DFT results

Q: What does PBE give for tetragonal perovskite PbTiO3 (-0.5% isotropic strain within the (001) plane) (remark: without LO-TO splitting)?
A: The highest phonon wavenumber at q = 0 (without LO–TO splitting) is 750 cm^-1.
In experiments on unstrained PbTiO3 (tetragonal perovskite, P4mm), the highest zone-centre phonon is 626.8 cm⁻¹ (ceramic, 300 K, unpolarised Raman).

Task: estimate the PBEsol result for CuIn2GeO6 [#187].
Answer: near-Fermi-level density of states (DOS, window half-width ≈ 0.2 eV) 0.122 states/eV per atom, spin polarisation in the vicinity of the Fermi level 12.64 % and largest local spin magnetic moment μ_spin 0.603 Bohr magnetons

Task: estimate the LDA result for PbGeO2 [#8] (under 0.5 GPa pressure).
Answer: calculated minimum vertical band gap 1.503 eV

Task: estimate the r2SCAN result for CuSi4 [#68].
Answer: calculated band gap 0.00 eV

Q: What does GLLB-SC give for α-quartz GeO2 (remark: doubtful)?
A: The harmonic average of the effective mass of holes over crystal directions is 4.671 m₀.

Task: estimate the PBEsol result for NaLaMoO5 [#129].
Answer: m_e* 6.45 m₀

Q: What does LDA give for Cd3ZnTe4 [#8]?
A: The volume per atom is 32.1 Å³/atom.

Q: What does r2SCAN+rVV10 give for TaNbO4 [#47] (remark: doubtful: it includes the strain energy of another functional's geometry)?
A: The E_f is -2.80 eV per atom.

Q: What does PET-OMat-S+D3(BJ) (machine-learned potential) give for HfZrS4 [#164] (-0.8% [1-100] uniaxial strain)?
A: The strain energy per atom is 0.501 meV per atom and the uniaxial tensile stress (negative in compression) is -0.954 GPa.

Q: What does SevenNet-l3i5+D3(BJ) (machine-learned potential) give for SrAl6HfO12 [#5] (-0.75% isotropic strain within the (001) plane)?
A: The volume per atom is 11.8 Å³/atom.

Q: What does PET-OMat-S (machine-learned potential) give for Sn2HfTiO6 [I4mm] (at 12 GPa)?
A: The volume per atom is 12.5 Å³/atom.

Q: What does r2SCAN give for B2AlAsSb2 [#156]?
A: The harmonic average of the effective mass of holes over crystal directions is 0.230 m₀.

Task: estimate the PET-OMat-S (machine-learned potential) result for SiGe [Cm].
Answer: bulk modulus 72 GPa

Q: What does r2SCAN0 give for HfSn2TiO8 [#12]?
A: The calculated minimum vertical band gap is 4.898 eV.

Task: estimate the PBE result for Cs2PdI2F4 [C2/m] (+0.5% uniaxial strain along [010]).
Answer: unit-cell edge length b 7.414 Å

Task: estimate the PBE result for Sr2HfRuO6 [C2/m].
Answer: cell parameter a 9.868 Å, unit-cell edge length b 5.702 Å, cell parameter along the c axis 5.742 Å, volumetric mass density 6.946 g/cm3, average nearest-neighbour interatomic distance 2.122 Å and cell angle beta (conventional cell) 125.4 degrees

Q: What does LDA give for SiGe3O8 [Immm] (-1% biaxial strain in the (001) plane)?
A: The strain energy per atom is 5.081 meV per atom and the average in-plane normal stress (+ tensile, − compressive) is -8.582 GPa.

Q: What does PET-OMAD-S (machine-learned potential) give for K5NaSe3 [#189] (remark: without LO-TO splitting)?
A: The highest phonon wavenumber at q = 0 (without LO–TO splitting) is 243 cm^-1.

Task: estimate the PBE result for Ti3Hf2C2N3 [#44].
Answer: E_f -1.42 eV per atom

Q: What does MACE-MPA-0 (machine-learned potential) give for TaWMoRu [#216] (+1% isotropic strain within the (001) plane)?
A: The volume per atom is 16.0 Å³/atom.

Q: What does PBEsol give for SnSi4Ge5 [#44]?
A: The volume per atom is 22.5 Å³/atom.

Q: What does vdW-DF-cx give for trigonal Se [P3221] (+0.5% biaxial strain in the (0001) plane)?
A: The strain energy per atom is 0.133 meV per atom and the average in-plane normal stress (+ tensile, − compressive) is 0.162 GPa.

Task: estimate the MACE-MPA-0 (machine-learned potential) result for CaTeO4 [#180].
Answer: bulk modulus 53 GPa

Q: What does PBE give for Cu4InAu3Sn4 [#99] ((001)-plane biaxial strain: +1.6%, cell clamped out of plane)?
A: The near-Fermi-level density of states (DOS, window half-width ≈ 0.4 eV) is 0.342 states/eV per atom and the average in-plane normal stress (+ tensile, − compressive) is 2.353 GPa.